ScCu₂Si₂ (space group I4/mmm, tetragonal) by r2SCAN -> volume 14.5 Å³ per atom
LaBe₂Si₂ (space group I4/mmm, tetragonal) by PBE -> volume 16.0 Å³ per atom
TlBaOBr (space group P2₁/m, monoclinic) by rev-vdW-DF2 -> volume 26.4 Å³ per atom
ReAl₆H (space group Cmcm, orthorhombic), non-spin-polarized by r2SCAN -> volume 14.3 Å³ per atom
Cu6GaAl (space group P-6m2) by r2SCAN -> volume 12.1 Å³ per atom
Na₃TbICl₅ (space group P3c1, trigonal) by r²SCAN+rVV10 -> volume 27.0 Å³ per atom
Sr2Pd2Cd (space group Immm) by r2SCAN -> volume 25.4 Å³ per atom
PdAuSn₂ (space group P-3m1, trigonal) by r2SCAN -> volume 21.4 Å³ per atom
BiScO₃ (space group R-3, rhombohedral) by r2SCAN -> volume 16.2 Å³ per atom [experiment: BiScO3 (C2): volume = 13.73 Å³/atom (diffraction)]
AcSb (space group Fm-3m) by PBE -> volume 39.1 Å³ per atom
ThCu₂Sn₂ (space group I4/mmm, tetragonal), non-spin-polarized by r²SCAN+rVV10 -> volume 20.8 Å³ per atom
LuPt2In (space group Fm-3m) by r2SCAN -> volume 18.6 Å³ per atom
LiPmF₄ (space group I4₁/a, tetragonal) by r2SCAN -> volume 12.8 Å³ per atom
Ca₃Cu₂P₂S (space group P6₃/mmc, hexagonal) by r²SCAN+rVV10 -> volume 19.4 Å³ per atom
YAl₃C₃ (space group P6₃/mmc, hexagonal) by r2SCAN -> volume 12.5 Å³ per atom
Ho₂PtZn (space group Fm-3m, cubic) by r2SCAN -> volume 21.1 Å³ per atom
CsNa₂YCl₆ (space group Pc, monoclinic) by r²SCAN+rVV10 -> volume 27.8 Å³ per atom
YPt₂Si₂ (space group C2/m, monoclinic) by PBEsol -> volume 17.0 Å³ per atom
TaRhGe (space group Pnma, orthorhombic) by r2SCAN -> volume 15.2 Å³ per atom
RaPTe3 (space group P21/c) by r²SCAN+rVV10 -> volume 36.3 Å³ per atom
Ba₄Ca₂Al₉ (space group R-3m, rhombohedral) by r2SCAN -> volume 27.4 Å³ per atom
NbRh₃ (space group I4/mmm, tetragonal) by PBE -> volume 14.8 Å³ per atom [experiment: NbRh3 (Pm-3m): volume = 14.34 Å³/atom (diffraction)]
Li2BaPt2 (space group I4/mmm) by r2SCAN -> volume 20.8 Å³ per atom
AcGaGe (space group I41md) by r2SCAN -> volume 25.7 Å³ per atom
AcNiGe (space group P4/nmm, tetragonal) by r2SCAN -> volume 22.9 Å³ per atom
LiMgInF₆ (space group P321, trigonal) by r²SCAN+rVV10 -> volume 11.4 Å³ per atom
YAgSi (space group P-62m, hexagonal) by r2SCAN -> volume 20.0 Å³ per atom
chalcopyrite CuAlS₂ by HSE06 -> volume 18.7 Å³ per atom [experiment: volume = 18.38 Å³/atom (diffraction)]
CeIr₃ (space group Pm-3m, cubic) by PBE -> volume 17.0 Å³ per atom [experiment: CeIr3 (R-3m): volume = 17.65 Å³/atom (diffraction)]
Sc3AlO6 (space group R-3) by PBE0 -> volume 10.9 Å³ per atom
CsPt (space group P63/mmc) by PBE -> volume 38.0 Å³ per atom
KAg₂TaS₄ (space group I-42m, tetragonal) by r²SCAN+rVV10 -> volume 24.3 Å³ per atom